Simulation summary

- LaHf<sub>2</sub>Ir<sub>2</sub> (space group #139): r²SCAN E<sub>form</sub> -0.9 eV per atom
- TlGa2(BO3)3 (space group C2/c): r2SCAN+rVV10 E<sub>form</sub> -2.2 eV per atom
- Tl<sub>2</sub>CuAsO<sub>4</sub> (space group #4): r²SCAN bulk elastic modulus 21 GPa
- Zn<sub>8</sub>Hf<sub>9</sub>N<sub>18</sub> (space group #156), (11-20) surface: r²SCAN γ<sub>surf</sub> 1.3 J/m²
- Ti<sub>4</sub>Re<sub>3</sub>Pd (space group #123), (001) surface: r²SCAN γ<sub>surf</sub> 2.6 J/m²
- TiWO<sub>2</sub>(PO<sub>4</sub>)<sub>2</sub> (space group #85): r2SCAN+U+rVV10 cell volume per atom 11 Å³/atom
- Na<sub>2</sub>MgGeTe<sub>4</sub> (space group #121): r2SCAN+rVV10 E<sub>form</sub> -0.6 eV per atom
- TiGeSe<sub>3</sub> (space group #70), (011) surface: r2SCAN+rVV10 γ<sub>surf</sub> 0.3 J/m²
- orthorhombic κ-gallium(III) oxide: HSE06 calculated E<sub>g</sub> (direct) 4.29 eV, calculated band-gap energy (incl. SOC) 4.28 eV, density ρ 6.12 g/cm^3, energy above the convex hull of competing phases 21 meV per atom [experiment: smallest direct gap = 4.9 eV (ε (κ)), band gap = 4.9 eV (κ); Ga2O3 (hexagonal): density = 6440 kg/m³]
- Na<sub>2</sub>BiSbO<sub>6</sub> (space group #146): r²SCAN elastic shear modulus 36 GPa, Young's modulus E 93 GPa
- Zr<sub>2</sub>TiSi (space group #86): r²SCAN maximum atomic magnetic moment μ<sub>max</sub> 0.89 μ_B, saturation magnetization 0.00 T, Fermi-level spin polarization magnitude 0.00 %, energy of the lowest non-ferromagnetic order relative to the ferromagnetic state -35.1 meV per magnetic atom
- 4H-silicon carbide, (11-20) surface: r2SCAN+rVV10 electron affinity (semilocal DFT) 3.54 eV, ionisation energy I at the semilocal level 6.11 eV [experiment: SiC (4H, P63mc): electron affinity = 3.6 eV (300 K); SiC (cubic, F-43m): ionisation energy = 7 eV (photoemission threshold)]
- BaIn<sub>2</sub>Al<sub>2</sub> (space group #139): r2SCAN+rVV10 density ρ 5.32 g/cm^3, atomization energy per atom 3.40 eV per atom, DOS at E<sub>F</sub> 0.199 per eV per atom
- Cd<sub>3</sub>(CO<sub>3</sub>)<sub>2</sub> (space group #167): HSE06 E<sub>form</sub> -1.1 eV per atom
- Mg<sub>7</sub>Ge<sub>9</sub>O<sub>24</sub> (space group #3): r²SCAN density ρ 4.47 g/cm^3, energy above the convex hull of competing phases 41 meV per atom, atomization energy per atom 5.10 eV per atom
- Ba<sub>7</sub>Ca<sub>16</sub>HgBr<sub>48</sub> (space group #143): r2SCAN0 E<sub>form</sub> -2.4 eV per atom
- LaSi2 (space group P4332), (310) surface: r²SCAN γ<sub>surf</sub> 0.7 J/m²
- KNaBiS<sub>2</sub> (space group #2): r²SCAN electronic part of the relative permittivity at the r²SCAN level 5.05
- Mg<sub>15</sub>Hf<sub>16</sub>RuN<sub>32</sub> (space group #115): r2SCANh E<sub>form</sub> -1.7 eV per atom
- Zr<sub>2</sub>Ag<sub>2</sub>Al (space group #139): r²SCAN cell volume per atom 19 Å³/atom
- Ta16W16O87Te (space group R3m): HSE06 calculated band-gap energy (incl. SOC) 2.02 eV
- KBaCu<sub>4</sub>S<sub>4</sub> (space group #65), (131) surface: the study of adsorption in HSE06+D4 (starting from r2SCAN's structures) CH<sub>3</sub> adsorption energy (HSE06+D4) 0.52 eV, HSE06+D4 adsorption energy difference ΔE_H* − ΔE_CH<sub>3</sub>* -0.84 eV
- LiGdCl<sub>4</sub> (space group #88): r²SCAN cell volume per atom 23 Å³/atom [experiment: volume = 22.91 Å³/atom (diffraction)]
- W2Co3Si (space group P63/mmc), (11-21) surface: r²SCAN γ<sub>surf</sub> 3.0 J/m²